1. AlBP2 in Pm: PBE calculated widest DOS gap near the Fermi level E_F 0.658 eV, calculated E_LUMO − E_HOMO 0.658 eV
2. (0001)-oriented CrSi2-type Sn₂Hf surface, 7.7 Å film: PBE near-Fermi-level density of states (DOS, window half-width ≈ 0.2 eV) 0.945 states/eV per atom
3. Nb₄C₃N in Pm3̄m, cubic: rVV10 near-Fermi-level density of states (DOS, window half-width ≈ 0.4 eV) 0.432 states/eV per atom
4. AgNaO in F4̄3m, cubic: r2SCAN (remark: doubtful: it includes the strain energy of another functional's geometry) formation enthalpy -0.64 eV atom⁻¹
5. (112̄0)-oriented CuPt-ordered InAs₀.₅Sb₀.₅ surface, 8.9 Å film: PBE electron affinity (EA) 3.74 eV
6. In5GaAsSb5 in Cm: r2SCAN calculated density 5.564 g/cm³, average nearest-neighbor distance ⟨d_NN⟩ 2.734 Å, a 19.71 Å, unit cell dimension b 4.539 Å, c 9.106 Å, conventional unit cell angle β 103.4 °
7. (112̄0)-oriented ordered NaTa₀.₅Nb₀.₅O₃ surface in R3̄, rhombohedral, 11.1 Å film: rVV10 (remark: doubtful: it includes the strain energy of another functional's geometry) E_surf 1.15 J m-2
8. titanium orthosilicate (TiSiO₄) in Cmmm, orthorhombic, neutral vacancy on the Si sublattice, 24-atom cell: HSE06 calculated widest DOS gap near the Fermi level E_F 1.609 eV, calculated E_LUMO − E_HOMO 0.779 eV, M_tot per cell 4 μ_B, highest spin magnetic moment among all atomic sites 0.957 μ_B
9. (010)-oriented orthorhombic copper germanium selenide surface, 5.9 Å film: r2SCAN work function φ 5.00 eV
10. (112̄0)-oriented Cd₃S₂Se surface in P3m1, trigonal, 8.5 Å film: PBE average nearest-neighbor distance ⟨d_NN⟩ 2.533 Å, extent of the slab's atomic coordinates along the surface normal 7.079 Å, min. internuclear distance 2.492 Å
11. Al₃NP₂ in Pm, monoclinic: PBEsol mean atomic volume 16.4 A^3/atom
12. ordered Hf₀.₅Ti₀.₅VO₄ in Cm, monoclinic, neutral vacancy on the vanadium sublattice (5-fold site), 36-atom cell: PBE M_tot per cell 1 μ_B, highest spin magnetic moment among all atomic sites 0.789 μ_B
13. CdYCsSe₃ in Cmcm, orthorhombic, neutral vacancy on the Se sublattice (4-fold site), 36-atom cell: PBEsol average outward displacement of the defect's nearest neighbors -0.228 Å, displacement d_max of the most displaced host atom 0.657 Å
14. ordered Cs₀.₅Li₀.₅Br₀.₂₅Cl₀.₇₅ in P4̄m2, tetragonal: revPBE+D3(BJ) electron effective mass 0.41 m_0
15. Sb2SeTe2 in R3m, sheet, 1 layer: LDA calculated E_gap 0.84 eV [measured: bulk Sb2SeTe2 (alloy, R-3m): band gap 0.38 eV (4.2 K, infrared transmission)]
16. Sn3S5Se in Cm: PBE+D3(BJ) a 13.34 Å, unit cell dimension b 3.699 Å, c 8.667 Å, calculated density 4.760 g/cm³, average nearest-neighbor distance ⟨d_NN⟩ 2.593 Å, conventional unit cell angle β 103.8 °
17. ordered CuAl₀.₅In₀.₅Se₂ in I4̄, tetragonal: LDA G_VRH 27.71 GPa, VRH-averaged elastic modulus E 73.75 GPa, polycrystalline Poisson's ratio ν (Hill average) 0.331, longitudinal sound velocity v_l (polycrystalline) 4.478 km s⁻¹, aggregate shear-wave velocity V_S 2.252 km s⁻¹, Debye temperature from elastic wave velocities 267.4 K
18. (101̄0)-oriented NbTa₂N₃ surface in P6̄2m, hexagonal, 13.5 Å film: PET-MAD-S 1.6 (machine-learned potential) E_surf 3.25 J m-2
19. Mo3Al in Immm, (010) surface, 4.4 Å film: r2SCAN (remark: doubtful: it includes the strain energy of another functional's geometry) E_surf 2.53 J m-2
20. ZnHgCdTe₃ in Imm2, orthorhombic: PBEsol calculated lowest direct bandgap 0.213 eV
21. ordered PbS₀.₅Se₀.₅ in P4mm, tetragonal: PET-OMAD-S (machine-learned potential) mean atomic volume 27.1 A^3/atom
22. Cd3SeTe2 in Imm2: LAK (remark: doubtful: it includes the strain energy of another functional's geometry) formation enthalpy -0.67 eV atom⁻¹
23. lithium niobite (LiNbO₂) in P6₃/mmc, hexagonal, (112̄0) facet, 7.2 Å film: PBEsol calculated E_gap 0.33 eV
24. Co₆MgSi₂Ge₄ in P6̄m2, hexagonal: PET-OMat-S (machine-learned potential) K_0 161 GPa
25. Heusler Ni2MnSn in Fm-3m, (110) surface, 8.6 Å film: PBE average nearest-neighbor distance ⟨d_NN⟩ 2.542 Å, extent of the slab's atomic coordinates along the surface normal 7.017 Å, min. internuclear distance 2.492 Å
26. Ti₅Ge₃ in P6₃/mcm, hexagonal, neutral H at an interstitial site, 32-atom cell: LDA near-Fermi-level density of states (DOS, window half-width ≈ 0.4 eV) 0.737 states/eV per atom
27. (010)-oriented m-zirconia surface, 13.1 Å film: PBEsol (remark: doubtful: it includes the strain energy of another functional's geometry) E_surf 2.36 J m-2 [measured: ZrO2 (monoclinic, P21/c): mean surface energy 3.4 J/m² (surface enthalpy, anhydrous surface, averaged over facets, calorimetry on nanoparticles)]
28. Mo2SSe2Te in P3m1, neutral S-on-Te antisite, 24-atom cell: r²SCAN+rVV10 calculated widest DOS gap near the Fermi level E_F 0.650 eV, calculated E_LUMO − E_HOMO 0.650 eV
29. Co₇Mo₃Ti₃ in R3m, rhombohedral: MACE-MPA-0 (machine-learned potential) formation enthalpy -0.16 eV atom⁻¹
30. nickel(II) sulfide (NiS) in P3̄m1, trigonal: PBE near-Fermi-level density of states (DOS, window half-width ≈ 0.4 eV) 0.751 states/eV per atom
31. ordered SrZr₀.₅Ti₀.₅O₃ in I4/m, tetragonal, neutral antisite Zr on the Sr sublattice, 40-atom cell: PBEsol (remark: doubtful: the moment doesn't fit the electron count, so bands are partly filled on this k-mesh) M_tot per cell 1.259 μ_B, highest spin magnetic moment among all atomic sites 0.242 μ_B
32. Zr2IrAuSn2 in R3m, (11-20) surface, 4.5 Å film: HSE06@PBE (remark: doubtful: the step to a band edge, which was taken from another method's bands, may not hold here) calculated lowest direct bandgap 0.602 eV